Calculated properties

When BaSr2Mg6N6 (barium strontium magnesium nitride) in P-31m is calculated with PET-OMat-S+D3(BJ) (machine-learned potential), the formation energy is -0.82 eV per atom.

When unstrained SnS2 (4-layer polytype, P63mc) is measured, the band gap is 2.22 eV (optical absorption). We ran GW (G0W0 from PBE) on 4H-SnS2 in P63mc (+3% equibiaxial strain in (0001)) and found that its calculated band gap is 1.76 eV.

We ran SevenNet-l3i5 (machine-learned potential) on CsRbHOI in Cm and found that its volume is 35.5 Å³ per atom.

As measured, unstrained BaF2 (Fm-3m) has a smallest direct gap of 11.0 eV (far-UV reflectance). When fluorite-type BaF2 (+1.6% equibiaxial strain in (110)) is calculated with GLLB-SC, the calculated smallest direct gap is 12.63 eV.

When Sr3AlPO3 in P63/mmc is calculated with DFT (PBEsol), the volume is 21.1 Å³ per atom.

When InCl2Br in C2/m is calculated with HSE06+D3 (remark: without LO-TO splitting), the highest zone-center phonon frequency is 280 cm⁻¹.

We ran hybrid DFT (HSE06) on NbCoNiAl in F-43m (remark: doubtful) and found that its lowest optical phonon at the zone centre (negative if imaginary) is 189.9 cm⁻¹.

When Na4H2O2BrCl in Pm (-1% strain applied along the [010] axis) is calculated with CAM-B3LYP, the calculated smallest direct gap is 7.682 eV, the energy relative to the unstrained cell is 0.302 meV/atom and the uniaxial stress, positive in tension is -0.636 GPa.